Calculated properties

rutile GeO2 (P42/mnm)
functional: r2SCAN+D4
G_iso: 151 GPa
isotropic modulus of elasticity E: 378 GPa
isotropic Poisson's ratio: 0.256
C11: 335 GPa
C12: 194 GPa
C13: 182 GPa
measured: shear modulus = 150 GPa (tetragonal, isotropic average), Young's modulus = 378 GPa (tetragonal, isotropic average), Poisson's ratio = 0.26 (tetragonal, isotropic average), C11 = 337.2 GPa (single crystal, ultrasonics), C12 = 188.2 GPa (single crystal, ultrasonics), C13 = 187.4 GPa (single crystal, ultrasonics)

sodium ferrite (Pna21, no. 33)
functional: r2SCAN+rVV10
E_f: -1.8 eV/atom
measured: formation enthalpy = -698.3 kJ/mol, or -1.809 eV/atom (orthorhombic, 298 K)

triiron aluminide (Fm-3m, no. 225)
functional: vdW-DF3-opt2
net spin moment: 1.5 Bohr magnetons per atom
measured: saturation moment per atom = 1.3 μB

pentaniobium trisilicide (I4/mcm, no. 140)
functional: revPBE+D3
volume: 15 Å^3/atom
measured: volume = 16.03 Å³/atom (diffraction)

rock-salt rubidium iodide
functional: BEEF-vdW
C33: 23.8 GPa
C44: 3.1 GPa
C66: 3.1 GPa
measured: C44 = 2.78 GPa (NaCl structure, single crystal, 298 K, adiabatic, ultrasonic)

potassium indium selenide KInSe2 (C2/c, no. 15)
functional: vdW-DF2
remark: it relaxed far from the starting structure
computed E_gap: 1.0 eV
measured: KInSe2 (C2/c): band gap = 2.71 eV (film, UV/visible spectroscopy)

body-centered orthorhombic beryllium hydride
functional: revPBE+D3
E_f: 0.0 eV/atom
measured: BeH2 (phase not stated): formation enthalpy = -19 kJ/mol, or -0.0656 eV/atom (298 K)

Na2In2SiS6 (Cc)
functional: HSEsol
E_f: -1.0 eV/atom

YAlO3 (Pnma), on the r2SCAN+D4 structure
functional: r²SCAN
remark: of the electrons alone, at long wavelengths
refr. index: 1.96
double refraction: 0.0319
measured: refractive index = 1.97 (mean index), size of the birefringence = 0.017 (single crystal, at 589 nm)

pyrite FeS2 (Pa-3)
functional: r2SCAN0
a: 5.463 Å
measured: a = 5.407 Å (pyrite, 299 K)

GdFeO3 (Pnma)
functional: rev-vdW-DF2
B0: 174 GPa
measured: bulk modulus = 182 GPa (GdFeO3-type perovskite, isothermal, from high-pressure compression)

alpha-titanium silicon carbide
functional: PBEsol
volume: 12 Å^3/atom
measured: volume = 12.06 Å³/atom (diffraction)

cadmium metasilicate (P21/c, no. 14)
functional: PBE+D3
volume: 13 Å^3/atom
measured: volume = 12.62 Å³/atom (293 K, diffraction)

molybdenum diiodide (Cmce, no. 64)
functional: revPBE+D3
volume: 33 Å^3/atom
measured: volume = 34.64 Å³/atom (diffraction)

barium indium oxide BaIn2O4 (P21/c, no. 14)
functional: PBE0
volume: 15 Å^3/atom
measured: volume = 14.68 Å³/atom (diffraction)

calcium metaniobate (Pbcn, no. 60)
functional: PBE
static εr: 22
measured: static permittivity = 22.8 (298 K, component 11, at 5-500 kHz)